Calculated properties

| compound | space group | case | method | remark | result | expt. |
|---|---|---|---|---|---|---|
| LaSH | P4/nmm | - | r²SCAN+SOC | - | harmonic mean of the directional hole effective masses 0.503 m_0 | - |
| ordered Zr0.5Ti0.5Sn0.5Si0.5O4 | I-4m2 | - | DFT-PBEsol | - | harmonic mean of the directional hole effective masses 3.553 m_0 | - |
| Pb5S3Te2 | R-3m | - | DFT (LDA) | doubtful | effective mass of electrons 0.12 m_0 | - |
| ordered Mg0.5Hg0.5Se0.5Te0.5(11-20) slab | R3m | t_film = 6.7 Å | SevenNet-l3i5 (machine-learned potential) | - | surface formation energy 0.22 J m-2 | - |
| titanium dioxide(B) | C2/m | (100)-oriented surface, t_film = 17.6 Å | SevenNet-l3i5 (machine-learned potential) | - | surface formation energy 0.73 J m-2 | TiO2 (rutile, P42/mnm): mean surface energy 2.2 J/m² (calorimetry) |
| BiYO2Te | I4mm | neutral Y vacancy, 25-atom cell | HSE03 | doubtful: the moment doesn't fit the electron count, so bands are partly filled on this k-mesh | calculated widest gap in the density of states around E_F 1.412 eV; calculated HOMO-LUMO gap 0.000 eV; total magnetic moment per cell 1.5 μB; maximum local spin moment 0.231 μB | - |
| CdSnS3 | R-3 | - | DFT-PBE | - | harmonic mean of the directional hole effective masses 0.818 m_0; polycrystalline shear modulus in the Voigt-Reuss-Hill approximation 11.32 GPa; Hill-averaged Young's modulus 31.96 GPa; C11 109.3 GPa; C12 61.07 GPa | - |
| PdSe (palladium(II) selenide) | P4_2/m | - | DFT-PBEsol | doubtful: the average over energy may be far from the value at the Fermi level itself, and can even change the other way | density of electronic states g(E) within roughly 0.4 eV on either side of the Fermi level 0.216 states/eV per atom | - |
| Nb2SbO7F | Amm2 | - | DFT-PBE | - | average volume per atom 12.5 A^3/atom | - |
| hcp Cu | P63/mmc | (0001) surface, 10.3 Å film | revPBE | - | work function Φ 4.61 eV | Cu (Fm-3m): work function 4.5 eV (approximate value) |
| ordered W0.25Mo0.75Te2 | Pmm2 | neutral tellurium vacancy (site 2 of 4), 24 atoms/cell | rev-vdW-DF2 | - | mean radial shift ⟨Δr⟩ of the defect's first neighbours (negative if inward) -0.083 angstrom; largest host-atom relaxation distance 0.103 angstrom | - |
| ZrNb2 | Fmmm | - | PET-OMAD-S (machine-learned potential) | - | compression modulus 116 GPa | - |
| In3P2Sb(010) slab | Imm2 | t_film = 12.9 Å | DFT-PBE | doubtful: it includes the strain energy of another functional's geometry | surface formation energy 0.58 J m-2 | - |
| SnSSe | P2/m | substitutional tellurium impurity at the selenium site, 1/8 substitution | r²SCAN+D3(BJ) | - | calculated widest gap in the density of states around E_F 0.862 eV; calculated HOMO-LUMO gap 0.862 eV | SnSSe (alloy, P-3m1): band gap 1.59 eV (nanostructure, diffuse reflectance) |
| TaMoC2 | P-6m2 | - | SevenNet-l3i5 (machine-learned potential) | - | formation energy -0.14 eV/atom | - |
| NaBiS2 | R-3m | (11-20) surface, 16.3 Å film | revPBE+D3(BJ) | doubtful: it includes the strain energy of another functional's geometry | surface formation energy 0.82 J m-2 | - |